HSE06@PBE run on SnGe3Se3Te (space group Pm), sheared by +1.8% between the [100] and [010] axes finished: theoretical smallest direct gap = 0.881 eV
PBE0 run on TiGe2O6 (space group C2), +2.25% isotropic strain within the (001) plane finished: theoretical smallest direct gap = 6.800 eV
HSE06@PBE run on ordered Mg0.5Zn0.5Cl2 (space group P-4m2), -2% uniaxial deformation along [110] finished: theoretical smallest direct gap = 5.639 eV
HSEsol run on YSc2In2N5 (space group Immm) finished: theoretical smallest direct gap = 2.003 eV
GW (G0W0@PBE) run on BaSrHfTiO6 (space group Pmm2), -4.5% isotropic strain within the (001) plane finished: theoretical smallest direct gap = 4.767 eV
PBE0@PBE run on In2GaAlO6 (space group R3), +0.8% isotropic strain within the (0001) plane finished: theoretical smallest direct gap = 4.268 eV
PBE run on TiSiO4 (space group Cmmm), -0.75% isotropic strain within the (001) plane finished: theoretical smallest direct gap = 1.121 eV
PBEsol run on GeSi5 (space group I-4m2), pressure: 4 GPa finished: theoretical smallest direct gap = 0.424 eV
PBE run on Cd3Hg5S8 (space group P3m1) (remark: doubtful: the gap is so narrow that the bands may be crossed or inverted) finished: theoretical smallest direct gap = 0.032 eV
GW (G0W0@LDA) run on HfSiO4 (space group Cmmm) finished: theoretical smallest direct gap = 4.039 eV
PBE+D3(BJ) run on Cs2Ag2SiGeO6 (space group C2) finished: theoretical smallest direct gap = 1.712 eV
r²SCAN+rVV10 run on 3R-MoSe2 (space group R3m) finished: theoretical smallest direct gap = 1.553 eV [expt.: MoSe2 (2H, P63/mmc): smallest direct gap = 1.6 eV]
PBEsol run on GaAl6NAs6 (space group Cm) finished: theoretical smallest direct gap = 0.613 eV
PBE run on InP, (001) in-plane biaxial strain of +1%, no out-of-plane cell relaxation finished: theoretical smallest direct gap = 0.303 eV [expt.: unstrained InP (F-43m): band gap = 1.3 eV (300 K)]
BLYP run on AlSc3O6 (space group R3), +1.5% uniaxial deformation along [0001] finished: theoretical smallest direct gap = 4.399 eV
HSEsol run on Mg4SnN4 (space group P-43m) finished: theoretical smallest direct gap = 1.754 eV
HSEsol run on Ca3In2As4 (space group Pnnm), +3% isotropic strain within the (010) plane finished: theoretical smallest direct gap = 0.639 eV
HSE06@PBE run on ordered Sn0.5Si0.5O2 (space group F-43m) finished: theoretical smallest direct gap = 4.894 eV
HSE06 run on Ba3HfTi2O9 (space group P4/mmm), sheared by +4.5% between the [100] and [001] axes finished: theoretical smallest direct gap = 3.118 eV
PBE run on β-Si3N4, +2.4% strain along [1-100], no Poisson relaxation finished: theoretical smallest direct gap = 4.542 eV [expt.: unstrained Si3N4 (c (cubic), Fd-3m): band gap = 4.8 eV]
PBEsol run on BaSrZr2O6 (space group Pmm2) finished: theoretical smallest direct gap = 3.487 eV
LAK run on tetragonal SrHfO3 (space group I4/mcm) finished: theoretical smallest direct gap = 5.001 eV [expt.: SrHfO3 (Pnma): band gap = 6.1 eV (film, spectroscopic ellipsometry)]
PBE+D3(BJ) run on B1 KF finished: theoretical smallest direct gap = 6.123 eV [expt.: band gap = 10.8 eV (rock salt, mostly low-temperature values)]
GW (G0W0@LDA) run on MgCl2 (space group P42/mnm), +1% biaxial strain in the (001) plane finished: theoretical smallest direct gap = 7.072 eV [expt.: unstrained MgCl2 (R-3m): band gap = 7.5 eV (estimated from Cl K X-ray emission and absorption spectra)]
GW (G0W0@PBE) run on cubic RbPbI3 (space group Pm-3m) finished: theoretical smallest direct gap = 2.104 eV
LDA run on Bi3SbSe3Te3 (space group Pm) finished: theoretical smallest direct gap = 0.197 eV
HSE06@PBE run on W3MoO12 (space group Pmm2), +1.5% biaxial strain in the (001) plane finished: theoretical smallest direct gap = 1.937 eV
HSEsol run on Ti2N2O (space group Cmc21), -3% uniaxial deformation along [100] finished: theoretical smallest direct gap = 3.228 eV
HSE06 run on Ba2PbHfO6 (space group Fm-3m) finished: theoretical smallest direct gap = 3.921 eV
HSE06@PBE run on open-framework Si (Si24) (space group Cmcm), -3% biaxial strain in the (100) plane (remark: doubtful: the step to a band edge, which was taken from another method's bands, may not hold here) finished: theoretical smallest direct gap = 0.894 eV [expt.: unstrained Si (Cmcm): smallest direct gap = 1.51 eV (single crystal, optical absorption)]
HSE06 run on Sc2GaAlO6 (space group P-6m2), -2.4% isotropic strain within the (0001) plane finished: theoretical smallest direct gap = 5.213 eV
PBEsol0 run on Cs2Pb2Cl3IBr2 (space group Pmm2), +2% biaxial strain in the (001) plane finished: theoretical smallest direct gap = 2.948 eV